compound	space group	system	theory	remark	theoretical energy gap [eV]	observed
cubic Rb2S	-	-	HSE03	-	2.81	-
LiGaGe	P63mc	-2% biaxial strain in the (0001) plane	GGA-PBEsol	-	0.00	-
CuZn4O5	R3m, no. 160	-	GGA-PBE	-	0.00	-
HfZr2TiO8	Cmmm	-3% biaxial strain in the (001) plane, other dimensions held	HSE	-	4.35	-
ordered In0.5Ga0.5N	P3m1, no. 156	in the unit cell of InAlN2	GW (G0W0 from PBE)	-	0.74	In0.5Ga0.5N (alloy, wurtzite, P63mc): band gap 1.75 eV (film, 295 K, optical absorption)
Sn2SrCaHf4O12	I4/mmm, no. 139	-	HSE	-	3.94	-
Ga2AlN3	P3m1, no. 156	-	RPBE+D3(BJ)	-	2.43	Ga2AlN3 (alloy, P63mc): band gap 4.09 eV (film, photoluminescence peak)
GeSb2Se2Te2	-	sheet, +2.4% biaxial strain in its plane	LDA (VWN)	-	0.24	-
Y2Sc3Al2InN8	Pmm2	+1.8% shear strain between [100] and [010]	HSE06+D3(BJ)-ATM	-	1.72	-
ZnS	P6_3/mmc, no. 194	-	GGA-PBE	-	0.41	ZnS (F-43m): band gap 3.7 eV (295 K, optical transmission)
ordered MoS0.5Se1.5	-	two-dimensional (2D) nanosheet	PBE0@PBE	-	2.59	-
InAgO	C2/c, no. 15	-	r²SCAN	-	0.00	-
K2WO4	C2/m, no. 12	-	r2SCANh	-	6.02	-
GaAlN2	P3m1	+3% biaxial strain in the (0001) plane	GGA-PBEsol	-	2.38	-
ordered W0.75Mo0.25O3	P4, no. 75	uniaxially strained by -1% along [001]	GGA-PBE	-	0.44	-
Mo3Cr3Ga2	R32, no. 155	in the unit cell of Mo3Cr3Si2	GGA-PBEsol	-	0.00	-
Pb2HfZrO6	P4mm, no. 99	-	HSE06@PBE	-	3.32	-
ordered ZrBr1.5Cl2.5	P1, no. 1	under biaxial strain of -1% in the (001) plane	PBE+D3(BJ)	-	3.07	-
sinoite (Si2N2O)	-	uniaxially strained by -2% along [100]	HSE06@PBE	-	6.54	-
ordered Cd0.5Zn0.5S	Cm, no. 8	uniaxially strained by -0.5% along [001]	LDA	-	1.58	-
ZrSi2N4	Pm, no. 6	-3.6% axial strain along [010] at fixed cross-section	LDA	-	1.72	-
InGaAl2N4	Pm, no. 6	-	GGA-PBE	-	1.39	-
GeInSb3Te7	P3m1	on the lattice of GeBiSb3Te7	HSEsol	doubtful: the step to a band edge, which was taken from another method's bands, may not hold here	0.16	-
tetragonal SrHfO3	I4/mcm, no. 140	-	PBE0	-	6.46	SrHfO3 (cubic perovskite, Pm-3m): band gap 6.1 eV